Calculated properties

CdSiAs2 (space group I-42d)
functional: dielectric-dependent hybrid r²SCAN
calculated band gap with spin-orbit coupling: 1.57 eV
experiment: band gap 1.55 eV

tungsten selenide WSe2 (space group P63/mmc)
functional: HSE06
calculated band gap with spin-orbit coupling: 1.42 eV
experiment: WSe2 (phase not stated): band gap 1.2 eV (layer-type structure)

zinc tin arsenide ZnSnAs2 (space group I-42d)
functional: HSE06
calculated band gap with spin-orbit coupling: 0.67 eV
experiment: band gap 0.73 eV (chalcopyrite, at Γ)

CdSe (space group F-43m)
functional: dielectric-dependent hybrid r²SCAN
calculated band gap with spin-orbit coupling: 1.78 eV
experiment: band gap 1.7 eV (zincblende, 300 K)

strontium tin oxide SrSnO3 (space group Pnma)
functional: HSE06
calculated band gap with spin-orbit coupling: 3.58 eV
experiment: SrSnO3 (orthorhombic, Pnma): optical gap 3.88 eV (powder, UV-Vis reflectance)

SnO2 (space group P42/mnm)
functional: HSE06
calculated band gap with spin-orbit coupling: 2.86 eV
experiment: band gap 3.6 eV (0 K)

silver gallium telluride AgGaTe2 (space group I-42d)
functional: HSE06
calculated band gap with spin-orbit coupling: 1.07 eV
experiment: band gap 1.32 eV (chalcopyrite, direct)

GaN (space group F-43m)
functional: HSE06
calculated band gap with spin-orbit coupling: 3.03 eV
experiment: band gap 3.3 eV (zincblende, 0 K, direct)

Cu2O (space group Pn-3m)
functional: r²SCAN+rVV10
calculated band gap with spin-orbit coupling: 0.70 eV
experiment: band gap 2.1 eV (cuprite)

gallium selenide GaSe (space group P-6m2)
functional: dielectric-dependent hybrid r²SCAN
calculated band gap with spin-orbit coupling: 2.13 eV
experiment: band gap 1.97 eV (ε, single crystal, 300 K, indirect, extrapolated to zero pressure from high-pressure data, optical absorption)

AgGaSe2 (space group I-42d)
functional: dielectric-dependent hybrid r²SCAN
calculated band gap with spin-orbit coupling: 1.63 eV
experiment: band gap 1.74 eV (chalcopyrite, direct)

silver aluminum telluride AgAlTe2 (space group I-42d)
functional: dielectric-dependent hybrid r²SCAN
calculated band gap with spin-orbit coupling: 2.31 eV
experiment: band gap 2.27 eV

CuAlS2 (space group I-42d)
functional: HSE06
calculated band gap with spin-orbit coupling: 3.13 eV
experiment: CuAlS2 (phase not stated): band gap 3.58 eV (single crystal, 10 K, continuum limit of Γ4 exciton series, E parallel to c, excitonic reflectivity)

strontium fluoride SrF2 (space group Fm-3m)
functional: HSE06
calculated band gap with spin-orbit coupling: 9.06 eV

copper chloride CuCl (space group F-43m)
functional: dielectric-dependent hybrid r²SCAN
calculated band gap with spin-orbit coupling: 3.07 eV
experiment: band gap 3.3 eV (at the zone centre)

BeSe (space group F-43m)
functional: dielectric-dependent hybrid r²SCAN
calculated band gap with spin-orbit coupling: 3.93 eV
experiment: band gap 4.0 eV

ordered Si0.75Ge0.25 (space group P-4m2)
functional: dielectric-dependent hybrid r²SCAN
calculated band gap with spin-orbit coupling: 0.83 eV

ordered Al0.5In0.5P (space group P-4m2)
functional: dielectric-dependent hybrid r²SCAN
calculated band gap with spin-orbit coupling: 2.40 eV
experiment: Al0.5In0.5P (alloy, F-43m): smallest direct gap 2.61 eV (film, 6e+17 carriers per cm³, p-type cladding layer in laser structure, photoreflectance)

gallium arsenide GaAs (space group F-43m)
functional: dielectric-dependent hybrid r²SCAN
calculated band gap with spin-orbit coupling: 1.38 eV
experiment: band gap 1.42 eV (zincblende, 297 K, earlier measurement quoted from literature)

ordered In0.5Ga0.5As (space group P-4m2)
functional: dielectric-dependent hybrid r²SCAN
calculated band gap with spin-orbit coupling: 0.62 eV
experiment: In0.5Ga0.5As (alloy, F-43m): band gap 0.75 eV

silver aluminum sulfide AgAlS2 (space group I-42d)
functional: HSE06
calculated band gap with spin-orbit coupling: 3.19 eV
experiment: band gap 3.13 eV (single crystal, room-temperature gap)

CuI (space group F-43m)
functional: r²SCAN+rVV10
calculated band gap with spin-orbit coupling: 1.51 eV
experiment: CuI (cubic (Td)): band gap 3.12 eV (single crystal, direct)

silver indium sulfide AgInS2 (space group I-42d)
functional: r²SCAN+rVV10
calculated band gap with spin-orbit coupling: 0.77 eV
experiment: band gap 1.9 eV (chalcopyrite)

copper indium sulfide CuInS2 (space group I-42d)
functional: HSE06
calculated band gap with spin-orbit coupling: 1.20 eV
experiment: band gap 1.55 eV (chalcopyrite, direct)

ordered Al0.5Ga0.5As (space group P-4m2)
functional: HSE06
calculated band gap with spin-orbit coupling: 1.77 eV